According to MACE-MPA-0 (machine-learned potential), Mg2HfSiO6 (R3) has an elastic constant C44 of 71.56 GPa, a Poisson's ratio (Hill average) of 0.253, a longitudinal speed of sound in a polycrystal of 6.831 km/s, a transverse speed of sound in a polycrystal of 3.928 km/s and an elastic Debye temperature of 597.6 K. According to PBE+U, Ag₂MnV₃O₈ (No. 159) has a net magnetic moment of 0.57 μB per atom. At the PBE+U level, Y2SbVO7 (Imma) shows a net magnetic moment of 0.00 μB per atom. At the GFN1-xTB (tight binding) level, bronze-phase titanium dioxide shows a bulk modulus of 142 GPa. Experiment gives TiO2 (rutile, P42/mnm) a bulk modulus of 210 GPa (298 K). At the PBE+D3(BJ) level, BiPSe₄ (No. 63) shows a computed band gap of 0.33 eV. At the WC level, TiTaO4 (Cmmm) (on the lattice of YTaO4) shows a net magnetic moment of 0.16 μB per atom. At the PBE level, AgAl5Se8 (F-43m) (-3% biaxial strain in the (001) plane) (remark: doubtful) shows a hole mass (harmonic mean over directions) of 0.689 m_e. At the LDA level, NiAsSe (No. 198) (P = 16 GPa) shows a density of states within about 0.4 eV of the Fermi level of 0.447 states/eV per atom. According to PBEsol, rutile-type tungsten dioxide has a formation energy of -1.98 eV per atom. In experiments on WO2 (P21/c), the formation enthalpy is -563 kJ/mol (298 K). At the PBEsol level, CuInW₂O₈ (No. 15) ((100)-plane biaxial strain: -2.4%) shows a hole mass (harmonic mean over directions) of 1.516 m_e, an energy relative to the unstrained cell of 9.372 meV/atom and a mean in-plane stress, positive in tension of -5.215 GPa. At the LDA level, costibite cobalt antimony sulfide (P = 5 GPa) shows a computed band gap of 0.00 eV. When CoSbS (Pbca) is measured, the band gap is 0.69 eV (undoped, from high-temperature resistivity, Arrhenius fit of resistivity). According to PBE, zinc metastannate (No. 12) (P = 6 GPa) (remark: doubtful: the differences between the cells may be largely numerical noise or rounding) has a hole mass (harmonic mean over directions) of 2.801 m_e. At the PBE level, CaCu5-type LaCo5 (P6/mmm) (+1% biaxial strain in the (0001) plane) shows a density of states within about 0.2 eV of the Fermi level of 1.706 states/eV per atom, a spin polarisation near the Fermi level of -81.22 %, a largest spin moment on one atom of 1.523 μB, an energy relative to the unstrained cell of 1.393 meV/atom and a mean in-plane stress, positive in tension of 1.383 GPa. In experiments on unstrained LaCo5 (P6/mmm), the ordered moment is 1.6 μB (for Co, 293 K, time-of-flight neutron powder diffraction). According to LDA, Cu₃Ga₂AlO₆ (No. 12) has a formation energy of -1.87 eV per atom. At the MACE-MPA-0 (machine-learned potential) level, Mg₂CdZn₃O₆ (No. 156) shows a volume of 10.5 Å³ per atom. At the SevenNet-l3i5 (machine-learned potential) level, KLiTa2O6 (R32) shows a volume of 12.4 Å³ per atom. At the PBE+D3(BJ) level, LiH₂N (No. 56) shows an energy relative to the I-4 structure of 20.33 meV/atom. At the PBE level, 3C-SiC (F-43m) (+3% shear strain between [001] and [110]) shows a mean distance to the nearest neighbour of 1.880 Å, a shortest distance from Si to its first shell of neighbours of 1.880 Å and a longest distance from Si to its first shell of neighbours of 1.914 Å. At the PET-OMAD-S (machine-learned potential) level, PtPbSeTe (No. 123) shows a volume of 23.9 Å³ per atom. At the PBEsol level, hcp Cd (P63/mmc) shows a density of states within about 0.2 eV of the Fermi level of 0.219 states/eV per atom, a mean Fermi velocity of 13.81 10⁵ m/s, a Drude plasma energy (mean over directions) of 8.023 eV, a Drude plasma energy (in the basal plane) of 7.688 eV, a Drude plasma energy (along c) of 8.653 eV and a resistivity times mean free path, ρλ (mean over directions) of 11.94 10⁻¹⁶ Ω m². According to r²SCAN, Ga₃NPAs (No. 156) has a density of states within about 0.2 eV of the Fermi level of 0.070 states/eV per atom. At the r2SCAN+D3(BJ) level, alumina (No. 148) shows a computed band gap of 6.99 eV. When Al2O3 (α, R-3c) is measured, the band gap is 8.8 eV (300 K). According to PBE+D3, wurtzite zinc sulfide (No. 186) ((112̄0) in-plane biaxial strain of -3.6%, no out-of-plane cell relaxation) has a computed band gap of 2.81 eV. Experimentally, unstrained ZnS (2H, P63mc) has a band gap of 3.91 eV (2 K, gap at Gamma). At the r²SCAN level, mercuric sulfate (No. 216) (remark: doubtful) shows a hole mass (harmonic mean over directions) of 6.948 m_e. At the MACE-MPA-0 (machine-learned potential) level, In₃Al₃P₂Sb₄ (No. 156) shows a formation energy of -0.18 eV per atom. At the HSE06@PBE level, LaLuAl₂O₆ (No. 121) (P = 12 GPa) shows a computed smallest direct gap of 5.657 eV. At the HSE06 level, palladium oxide (No. 216) shows a computed band gap of 0.00 eV. In experiments on PdO (P42/mmc), the optical gap is 0.6 eV (298 K, diffuse reflectance). At the PBEsol level, WSnS₄ (No. 74) (remark: without LO-TO splitting) shows a highest zone-center phonon frequency of 361 cm⁻¹. At the SevenNet-l3i5 (machine-learned potential) level, InNaO (No. 123) shows a volume of 16.5 Å³ per atom. At the r2SCAN+D3(BJ)-ATM level, α-magnesium chloride (No. 166) shows a volume of 22.3 Å³ per atom. As measured, it has a volume of 21.88 Å³/atom (diffraction). At the GW (G0W0@PBE) level, NbVO₅ (No. 8) shows a computed band gap of 3.15 eV. According to LDA, MoNi (No. 123) ((001)-plane biaxial strain: -0.8%) has a density of states within about 0.2 eV of the Fermi level of 1.066 states/eV per atom, a mean Fermi velocity of 3.974 10⁵ m/s, an energy relative to the unstrained cell of 1.833 meV/atom and a mean in-plane stress, positive in tension of -2.435 GPa.